Compound	Space group	Case	Theory	Remark	Result	measured
LiAu2Al	Fm-3m, no. 225	-	PBEsol	-	formation energy -0.57 eV per atom	-
MgLaNi2Ga2	P-3m1	+1.6% biaxial strain in the (0001) plane	TPSS	-	density of states within about 0.2 eV of the Fermi level 0.630 states/eV per atom	-
GeO2	Pbca	-	TPSS	-	hole mass (harmonic mean over directions) 4.574 m_e	-
BaCoC2O6	R-3m, no. 166	spins ferromagnetic	HSE06	-	largest spin moment on one atom 2.731 μB	-
TiTa3Nb2Ru6	P4mm, no. 99	-	HSE06	-	formation energy -0.54 eV per atom	-
Cr3Mo5	Im-3m, no. 229	-	r2SCAN	-	Poisson's ratio (Hill average) 0.302; longitudinal speed of sound in a polycrystal 6.836 km/s; transverse speed of sound in a polycrystal 3.639 km/s; elastic Debye temperature 500.7 K	-
SiC	P3m1	-	GW (G0W0@r2SCAN)	-	calculated band gap 2.80 eV	SiC (4H, P63mc): band gap = 3.23 eV (approximate)
WCo2	Fd-3m	-	r2SCAN	-	magnetic moment 1.29 μB per atom	-
Mo2Al3	I4/mmm, no. 139	-2.4% biaxial strain in the (001) plane	HISS	doubtful	energy relative to the unstrained cell 18.87 meV/atom	-
ordered LaCuAl0.5Ga2.5	Amm2, no. 38	-2.4% uniaxial strain along [001]	PBEsol	-	density of states within about 0.2 eV of the Fermi level 0.370 states/eV per atom; energy relative to the unstrained cell 2.972 meV/atom; uniaxial stress, positive in tension -1.895 GPa	-
Hf3Ir4Si4	Immm, no. 71	-	SevenNet-l3i5 (machine-learned potential)	-	shear modulus (Hill average) 49.98 GPa; Young's modulus (Hill average) 139.8 GPa; Poisson's ratio (Hill average) 0.399; longitudinal speed of sound in a polycrystal 4.676 km/s; transverse speed of sound in a polycrystal 1.920 km/s; elastic Debye temperature 258.0 K	-
VSe	P63/mmc	+2.4% uniaxial strain along [1-100]	r2SCAN	not the ground state	mean transverse strain -0.674 %	-
B8 aluminium arsenide	-	-1% uniaxial strain along [0001]	r2SCAN	-	lattice constant a 3.770 Å; lattice constant c 5.843 Å; density 4.705 g/cm³; mean distance to the nearest neighbour 2.621 Å; shortest distance from Al to its first shell of neighbours 2.621 Å; longest distance from Al to its first shell of neighbours 2.621 Å	unstrained AlAs (zincblende, F-43m): density = 3.7 g/cm³ (298 K)
Ca2PdRh3Ge2P2	C2	-	PBEsol+DMFT	-	largest lasting moment of a d shell in the paramagnet 0.085 μB; largest instantaneous moment of a d shell 1.170 μB; mass enhancement of the quasiparticles 1.065	-
Mg3TeSe2	Immm, no. 71	-1% biaxial strain in the (010) plane	OFR2	-	electron effective mass 0.28 electron masses	-
Na4NiO4	C2/m, no. 12	-	r2SCAN	-	mean distance from the Na site to its first shell of neighbours 2.381 Å	-
Mn3CoNi4	P4/mmm, no. 123	-3% biaxial strain in the (001) plane	MEAM (force field)	-	volume 11.2 Å³ per atom	-
CoAl6Ge2	P-6	-1.5% uniaxial strain along [11-20]	PBEsol+DMFT	-	largest lasting moment of a d shell in the paramagnet 0.055 μB; largest instantaneous moment of a d shell 1.305 μB; mass enhancement of the quasiparticles 1.057	-
SrCu3O4	Cmmm, no. 65	-	r2SCAN+rVV10	-	volume 13.0 Å³ per atom	-
Hf2Zr2NbS10	P3m1, no. 156	-0.5% biaxial strain in the (0001) plane	r2SCAN+D3(BJ)	-	calculated band gap 0.00 eV	-
InAl2GaSb3As	Pm	+1% biaxial strain in the (001) plane	SG4	-	volume 28.9 Å³ per atom	-
Sc4GeSe3	Pmmm, no. 47	-	PBEsol	-	density of states within about 0.4 eV of the Fermi level 0.419 states/eV per atom; energy relative to the I4/mmm order 10.85 meV/atom	-
Ga4N2AsSb	P3m1, no. 156	-	WC	doubtful: it includes the strain energy of another functional's geometry	formation energy -0.07 eV per atom	-
La6Bi3PTe2	C2/m, no. 12	on the lattice of La6Bi3PSe2	r2SCAN	-	density of states within about 0.4 eV of the Fermi level 0.347 states/eV per atom	-
K2RuH6	P-3m1	-	PBEsol	-	volume 11.6 Å³ per atom	-
ordered Cs1.5Na1.5P	P3m1, no. 156	-	r2SCAN	doubtful: the gap is so narrow that the bands may be inverted	hole mass (harmonic mean over directions) 3.596 m_e	-
NbV2Si6	C222, no. 21	on the lattice of NbV2Ge6	r2SCAN	-	mean distance to the nearest neighbour 2.585 Å; mean distance from the Si site to its first shell of neighbours 2.842 Å	-
MgZnO2	Pna21	-	HSE06@PBE	-	calculated smallest direct gap 3.918 eV	MgZnO2 (alloy, P63mc): band gap = 4.5 eV (film)
cesium hexafluorostannate(IV)	Fm-3m, no. 225	-	SCAN	-	calculated band gap 6.69 eV	-
Ba2TlSbO6	R-3, no. 148	-	HSE06	without LO-TO splitting	highest zone-center phonon 727 cm⁻¹	-
Pb4Ga4GeS12	P-421c, no. 114	+3.6% biaxial strain in the (001) plane, other dimensions held	DD-PBE0	-	calculated smallest direct gap 3.563 eV	unstrained Pb4Ga4GeS12 (P-421c): band gap = 2.35 eV (optical spectrum)
Zr3Ni4Si3Ge	Imm2	-2% biaxial strain in the (001) plane	MACE-MPA-0 (machine-learned potential)	-	volume 14.3 Å³ per atom	-